Calculated properties

With optB86b-vdW, we obtain for Al₇Ge₉Te₈ (#160) an atomic volume of 28.5 Å^3/atom.

Calculations on ZnInGa₂As₃Te (#31) with r2SCAN+rVV10 yield an atomic volume of 25.2 Å^3/atom.

Calculations on Rh2CoSb (I4/mmm) with r²SCAN yield an atomic volume of 14.7 Å^3/atom.

With r²SCAN, we obtain for Ba4PbMo5O10F20 (P1) an atomic volume of 14.6 Å^3/atom.

With r²SCAN, we obtain for Tb₂MgNi₉Zn₃B₃ (#166) an atomic volume of 12.4 Å^3/atom.

With r2SCAN+rVV10, we obtain for NaMg8Hg22RuSe32 (Cmm2) an atomic volume of 28.0 Å^3/atom.

With r2SCAN+rVV10, we obtain for Ge₄TeSe₃ (#166) an atomic volume of 25.1 Å^3/atom.

Calculations on Pt₄Sn₃Ge (#194) with r²SCAN yield an atomic volume of 19.6 Å^3/atom.

With r2SCAN+rVV10, we obtain for Ba₄In₂Te₂S₅ (#127) an atomic volume of 29.8 Å^3/atom.

Calculations on Zr12Sn2TcSiO32 (Fmm2) with PBE0 yield an atomic volume of 11.0 Å^3/atom.

With PBEsol, we obtain for ZrCuGe (#62) an atomic volume of 15.8 Å^3/atom.

With r²SCAN, we obtain for K2MoO3S (C2/m) an atomic volume of 20.4 Å^3/atom.

Calculations on IrSbSi22O48 (C2/m) with r2SCAN0 yield an atomic volume of 7.9 Å^3/atom.

With r2SCAN+U, we obtain for Bi₂Mg₅NiO₉ (#39) an atomic volume of 11.6 Å^3/atom.

With r²SCAN, we obtain for Ti₂ReNi₂Ga (#63) an atomic volume of 13.9 Å^3/atom.

Calculations on CuInTiS₄ (#91) with r2SCAN+rVV10 yield an atomic volume of 19.2 Å^3/atom.

With r²SCAN, we obtain for LiAlSi₂C₃ (#36) an atomic volume of 10.0 Å^3/atom.

Calculations on NaBa2PI2 (P-3m1) with r2SCAN+rVV10 yield an atomic volume of 37.7 Å^3/atom.

With r²SCAN, we obtain for Ta₆Nb₂C₅As₄ (#10) an atomic volume of 13.9 Å^3/atom.

Calculations on ZnBe₃Te₄ (#156) with r2SCAN+rVV10 yield an atomic volume of 23.8 Å^3/atom.

With r²SCAN, we obtain for CoRuAu₂Al₃ (#63) (treated as non-magnetic) an atomic volume of 13.9 Å^3/atom.

Calculations on KOH (potassium hydroxide) (#14) with r²SCAN yield an atomic volume of 13.6 Å^3/atom. As measured, it has a volume of 14.04 Å³/atom (diffraction).

Calculations on Cu₂HgO₄ (#2) with r²SCAN yield an atomic volume of 13.2 Å^3/atom.

With r2SCAN+rVV10, we obtain for HgAs₂O₆ (#162) an atomic volume of 11.4 Å^3/atom. In experiments on HgAs2O6 (P-31m), the volume is 11.28 Å³/atom (293 K, diffraction).